Computed values

| formula | space group | method | cell volume per atom [Å³ per atom] | measured |
|---|---|---|---|---|
| Fr$_2$K$_5$O$_2$Br$_3$ | I4/mmm, tetragonal | r2SCAN+rVV10 | 31.9 | - |
| ScPd6Ag | P4/mmm | DFT (r2SCAN) | 15.6 | - |
| C18H14BrN3O2S | P-1 | r2SCAN+rVV10 | 10.7 | - |
| SrMnF$_4$ | I4$_1$/a, tetragonal | r2SCAN+U | 14.7 | - |
| KCd(CO3)2 | C2/c | DFT (r2SCAN) | 13.8 | - |
| C$_{12}$H$_{33}$F$_{12}$N$_6$NaO$_{12}$Si$_2$ | P$\bar{1}$, triclinic | r2SCAN+rVV10 | 8.2 | - |
| Na$_2$SiN$_2$ | Pbcn, orthorhombic | DFT (r2SCAN) | 12.4 | - |
| Zn2CoAsO6 | C2/c | r2SCAN+U | 10.1 | - |
| V$_3$O$_7$ | Pmmn, orthorhombic | r2SCAN+U+rVV10 | 12.1 | - |
| Ba$_2$P$_2$O$_7$ | P1, triclinic | DFT (r2SCAN) | 15.3 | Ba2P2O7 (Pnma): volume = 16.36 Å³/atom (296 K, diffraction) |
| orthorhombic GaCu2TbSr2O7 | Ima2 | r2SCAN+U | 13.0 | - |
| Ni$_5$ZnGa$_2$ | I4/mmm, tetragonal | DFT (r2SCAN) | 11.4 | - |
| Rb3BiPu2O9 | P3m1 | DFT (r2SCAN) | 16.4 | - |
| SrAlPuO6 | P-31c | r2SCAN+U | 14.0 | - |
| RbAuTe | P63/mmc | r2SCAN+rVV10 | 32.8 | volume = 32.81 Å³/atom (diffraction) |
| La$_3$AgSn$_3$ | C2/m, monoclinic | DFT (r2SCAN) | 29.8 | - |
| BaCu2AlSe4 | I222 | r2SCAN+rVV10 | 24.3 | - |
| TbHg | Pm$\bar{3}$m, cubic | DFT (r2SCAN) | 25.5 | volume = 24.88 Å³/atom (diffraction) |
| orthorhombic CsCu$_5$S$_3$ | - | DFT (r2SCAN) | 18.7 | volume = 18.95 Å³/atom (diffraction) |
| NaAgNpS$_3$ | P2$_1$/m, monoclinic | DFT (r2SCAN) | 23.9 | - |
| CaNiRuB$_2$ | I$\bar{4}$m2, tetragonal | DFT (r2SCAN) | 13.7 | - |
| Zr$_4$Pd$_2$In$_5$ | P2/m, monoclinic | DFT (r2SCAN) | 21.1 | - |
| CsNa2CrS4 | I-42m | r2SCAN+rVV10 | 27.1 | - |
| C$_{16}$H$_{12}$Br$_2$N$_4$O$_2$ | P$\bar{1}$, triclinic | r2SCAN+rVV10 | 10.9 | - |